DFT results

At the PBEsol level, Zn5S2Se2Te [#160] (-1.5% (10-10) biaxial strain) (remark: without LO-TO splitting) shows a highest zone-center phonon frequency of 336 cm⁻¹.

At the PET-OMAD-S (machine-learned potential) level, bismuth oxyselenide (Bi2O2Se) [#139] (P = 10 GPa) (remark: without LO-TO splitting) shows a highest zone-center phonon frequency of 464 cm⁻¹.

According to PBEsol, Ca6SiGeO2 [Imm2] (at 2 GPa) (remark: without LO-TO splitting) has a highest zone-center phonon frequency of 405 cm⁻¹.

According to HSE06+D3(BJ), Zn2SiGeSe6 [#146] (+0.75% [0001] uniaxial strain) (remark: without LO-TO splitting) has a highest zone-center phonon frequency of 383 cm⁻¹.

At the PBEsol level, Ti3HfC3N [#38] (remark: without LO-TO splitting) shows a highest zone-center phonon frequency of 754 cm⁻¹.

According to r²SCAN, NbAs [I41md] (-2.4% biaxial strain in the (100) plane) (remark: without LO-TO splitting) has a highest zone-center phonon frequency of 276 cm⁻¹. In experiments on unstrained NbAs (body-centred tetragonal, non-centrosymmetric (C4v), I41md), the highest zone-centre phonon is 275 cm⁻¹ (single crystal, 300 K, Raman spectroscopy).

According to PBEsol, Ba2IrCu [R3m] (remark: without LO-TO splitting) has a highest zone-center phonon frequency of 195 cm⁻¹.

According to PET-OMAD-S (machine-learned potential), HfV2Al4 [#139] (using the HfV2Ga4 cell parameters) (remark: without LO-TO splitting) has a highest zone-center phonon frequency of 442 cm⁻¹.

According to r²SCAN, Zr2TiPt [#123] (remark: without LO-TO splitting) has a highest zone-center phonon frequency of 242 cm⁻¹.

According to PET-MAD-S 1.6 (machine-learned potential), Ra2YAsO6 [#225] (remark: without LO-TO splitting) has a highest zone-center phonon frequency of 586 cm⁻¹.

According to PBEsol, In5AlP4Bi2 [#156] (remark: without LO-TO splitting) has a highest zone-center phonon frequency of 399 cm⁻¹.

According to PBEsol, Ca4Cd [I4/m] (remark: without LO-TO splitting) has a highest zone-center phonon frequency of 168 cm⁻¹.

According to r²SCAN, Zr4Mo4Al3Ga [#38] (+2.4% (001) biaxial strain) (remark: without LO-TO splitting) has a highest zone-center phonon frequency of 346 cm⁻¹.

At the LDA level, YAlN2 [#12] (remark: without LO-TO splitting) shows a highest zone-center phonon frequency of 807 cm⁻¹.

At the PET-OMAD-S+D3(BJ) (machine-learned potential) level, Ba4Se2BrCl3 [#8] (remark: without LO-TO splitting) shows a highest zone-center phonon frequency of 186 cm⁻¹.

At the HSE06 level, lithium zirconate (Li2ZrO3) [#65] (remark: without LO-TO splitting) shows a highest zone-center phonon frequency of 649 cm⁻¹.

According to PBEsol, CaIrB [P-6m2] (remark: without LO-TO splitting) has a highest zone-center phonon frequency of 647 cm⁻¹.

According to MACE-MPA-0+D3(BJ) (machine-learned potential), InGa2TeSe2 [#156] (+2.4% (0001) biaxial strain) (remark: without LO-TO splitting) has a highest zone-center phonon frequency of 260 cm⁻¹.

According to r²SCAN, NaLaSn2O6 [#146] (remark: doubtful; without LO-TO splitting) has a highest zone-center phonon frequency of 760 cm⁻¹.

According to r²SCAN, Ca2HgF6 [#71] (-1.2% (001) biaxial strain) (remark: without LO-TO splitting) has a highest zone-center phonon frequency of 385 cm⁻¹.

According to SevenNet-l3i5 (machine-learned potential), ZrZnGa2 [#123] (remark: without LO-TO splitting) has a highest zone-center phonon frequency of 198 cm⁻¹.

According to PET-OMAD-S (machine-learned potential), Sc4TiVNi6 [#12] (remark: without LO-TO splitting) has a highest zone-center phonon frequency of 285 cm⁻¹.

According to PET-OMat-S (machine-learned potential), ZrCuGe [#194] (remark: without LO-TO splitting) has a highest zone-center phonon frequency of 282 cm⁻¹.

At the SevenNet-l3i5 (machine-learned potential) level, YNiHgSn2 [#119] (remark: without LO-TO splitting) shows a highest zone-center phonon frequency of 184 cm⁻¹.